compound, symmetry, functional, volume per atom [Å3/atom], lab value
C4MgNa2, C2/m, r2SCAN, 19.0, -
Au2SnY, Fm-3m, r2SCAN, 21.4, -
Hg7Pb5Pd2Rh4, Cm, r2SCAN+rVV10, 21.1, -
BaCl4Pd, Pbcn, r2SCAN+rVV10, 26.5, volume = 27.02 Å³/atom (diffraction)
TlZnF3, Pm-3m, PBE, 14.8, -
AsF5Li2, P42, PBE, 20.2, -
B2Nb7Si4Ta3, Cm, PBE, 15.2, -
LaPt4Si2, P42/mnm, r2SCAN, 17.1, -
In3Li2, P4/m, r2SCAN, 21.2, -
Ge2Rh2Y, I4/mmm, r2SCAN, 17.4, volume = 17.18 Å³/atom (diffraction)
AgAlCl5, C2/m, r2SCAN+rVV10, 29.2, -
Cs2AuSn, I-42m, PBE, 54.9, -